Calculated properties

LaMnSi in P4/nmm; DFT-PBE; electronic DOS in a window of about ±0.4 eV centered on the Fermi energy 0.839 states/eV per atom; electron spin polarization in an energy window around EF -47.18 %; largest on-site spin moment 1.831 μ_B [observed: ordered moment = 3.27 μB (powder, for Mn, 1.4 K, neutron diffraction)]
InGaTe2 in R-3m, Cd substituting for In, 1 in 13; DFT (r2SCAN); electronic DOS in a window of about ±0.4 eV centered on the Fermi energy 0.379 states/eV per atom
AuIn2AgSn in No. 38; DFT (LDA) (remark: doubtful); electronic DOS in a window of about ±0.4 eV centered on the Fermi energy 0.384 states/eV per atom
cubic Laves phase TaCo2; rSCAN; electronic DOS in a window of about ±0.4 eV centered on the Fermi energy 1.002 states/eV per atom; electron spin polarization in an energy window around EF 1.37 %; largest on-site spin moment 1.402 μ_B
Ti4TeS3 in P-6m2, W substituting for Ti (3-fold site), 25% W; SCAN; electronic DOS in a window of about ±0.4 eV centered on the Fermi energy 0.755 states/eV per atom
ordered Sn0.5Ge0.3Si0.2 in No. 8; DFT-PBEsol; electronic DOS in a window of about ±0.4 eV centered on the Fermi energy 0.136 states/eV per atom
PtSTe in P3m1, Sb substituting for Te, 1 in 9; DFT-PBEsol; electronic DOS in a window of about ±0.4 eV centered on the Fermi energy 0.262 states/eV per atom
Co2NiSi6 in No. 164, In substitutional on Si (In_Si) (next to 1 Co and 3 Ni), 4.17% In doping; DFT-PBEsol; electronic DOS in a window of about ±0.4 eV centered on the Fermi energy 0.268 states/eV per atom
TaWS4 in No. 187; DFT-PBE; electronic DOS in a window of about ±0.4 eV centered on the Fermi energy 0.332 states/eV per atom
InH2F in No. 123, Cd substitutional on In (Cd_In), substitution level 1/8; DFT-PBE; electronic DOS in a window of about ±0.4 eV centered on the Fermi energy 0.067 states/eV per atom
Hg2Sb2Te5 in No. 164, neutral F interstitial (F_i), calculated in a cell of 36 atoms; PBE+D3(BJ); electronic DOS in a window of about ±0.4 eV centered on the Fermi energy 0.343 states/eV per atom
Ni3Au3Sn2 in No. 166, Zn substitutional on Au (Zn_Au) (8-fold site), 8.33% Zn doping; vdW-DF-cx; electronic DOS in a window of about ±0.4 eV centered on the Fermi energy 0.484 states/eV per atom
ordered Hf0.5Ti0.5Si in No. 31, Ge substitutional on Si (Ge_Si) (next to 3 Hf, 2 Si and 4 Ti), substitution level 1/16; DFT-PBEsol; electronic DOS in a window of about ±0.4 eV centered on the Fermi energy 0.346 states/eV per atom
tr6-calcium disilicide; DFT-PBE; electronic DOS in a window of about ±0.4 eV centered on the Fermi energy 0.180 states/eV per atom
Ni4AgCuSn2 in No. 166, Co substitutional on Ni (Co_Ni) (next to 1 Ag, 3 Cu, 6 Ni and 4 Sn), biaxially strained by +1.6% in the (0001) plane ({111} in cubic notation), 6.25% replaced by cobalt; DFT-PBE; electronic DOS in a window of about ±0.4 eV centered on the Fermi energy 0.628 states/eV per atom; electron spin polarization in an energy window around EF -4.73 %; net μ_spin per cell 0.692 μ_B; largest on-site spin moment 0.641 μ_B
HfTiN in No. 65, neutral N vacancy (V_N) (next to 2 Hf and 4 Ti), calculated in a cell of 24 atoms; DFT (LDA); electronic DOS in a window of about ±0.4 eV centered on the Fermi energy 0.585 states/eV per atom
TiHf3C3N in R3m; DFT (LDA); electronic DOS in a window of about ±0.4 eV centered on the Fermi energy 0.155 states/eV per atom
Zr2TiN3 in No. 164; WC; electronic DOS in a window of about ±0.4 eV centered on the Fermi energy 0.358 states/eV per atom
TaMo3S8 in No. 187, neutral Ta-on-Mo antisite defect (Ta_Mo) (site 1 of 2), calculated in a cell of 36 atoms; PBE+D3(BJ); electronic DOS in a window of about ±0.4 eV centered on the Fermi energy 0.254 states/eV per atom
breithauptite (NiSb) in P63/mmc, neutral Sb vacancy, 48-atom cell; DFT (LDA); electronic DOS in a window of about ±0.4 eV centered on the Fermi energy 0.622 states/eV per atom
EuSn3 in P4/mmm; DFT-PBEsol; electronic DOS in a window of about ±0.4 eV centered on the Fermi energy 0.893 states/eV per atom; largest on-site spin moment 6.723 μ_B
Cu3Al in No. 123, neutral Cu-on-Al antisite defect (Cu_Al), calculated in a cell of 32 atoms; DFT-PBEsol; electronic DOS in a window of about ±0.4 eV centered on the Fermi energy 0.290 states/eV per atom
Ca5Si3 in No. 69, Sn substitutional on Si (Sn_Si) (8-fold site), substitution level 1/12; DFT (r2SCAN) (remark: doubtful); electronic DOS in a window of about ±0.4 eV centered on the Fermi energy 0.302 states/eV per atom
MoAl5 in P6322; DFT-PBEsol; electronic DOS in a window of about ±0.4 eV centered on the Fermi energy 0.203 states/eV per atom